First-principles data

hybrid DFT (HSE06) run on CoNaCsI4 (I-4) finished: calculated band gap = 3.67 eV
hybrid DFT (HSE06) run on zinc-blende CdTe (F-43m) finished: calculated band gap = 1.51 eV [experiment: band gap = 1.4 eV (zincblende)]
r2SCAN+rVV10 run on CaGe3Br8 (R-3m) finished: calculated band gap = 2.46 eV
hybrid DFT (HSE06) run on lithium strontium aluminum fluoride (LiSrAlF6) (P-31c) finished: calculated band gap = 9.84 eV [experiment: optical gap = 10.4 eV (optical absorption edge)]
r2SCANh run on Be3ZnSe4 (I-42m) finished: calculated band gap = 3.67 eV
DFT-PBE run on MgP2O6 (I-42m) finished: calculated band gap = 5.54 eV
r2SCAN+U run on FeMnLuO4 (R3m) finished: calculated band gap = 1.37 eV
r2SCAN+rVV10 run on SnTl2S3 (C2/m) finished: calculated band gap = 1.07 eV [experiment: band gap = 1.44 eV (indirect)]
DD-r2SCANH with spin-orbit coupling run on hafnium orthosilicate (HfSiO4) (I4_1/amd) finished: calculated band gap = 8.61 eV [experiment: HfSiO4 (amorphous): band gap = 6.0 eV]
hybrid DFT (HSE06) run on P4S5 (P21/m) finished: calculated band gap = 3.20 eV
hybrid DFT (HSE06) run on Pb3Ag2Se4 (R-3m) finished: calculated band gap = 0.65 eV
hybrid DFT (HSE06) run on SnAg2Te2Se (Cm) finished: calculated band gap = 0.24 eV
hybrid DFT (HSE06) run on AlSrSiH (P3m1) finished: calculated band gap = 1.12 eV [experiment: band gap = 0.63 eV (powder, optical absorption)]
hybrid DFT (HSE06) run on CuAgO2 (C2/m) finished: calculated band gap = 1.11 eV
hybrid DFT (HSE06) run on NiK2Cl6 (P6_3mc) finished: calculated band gap = 1.81 eV
hybrid DFT (HSE06) run on Au3RbCs2 (P-3m1) finished: calculated band gap = 2.52 eV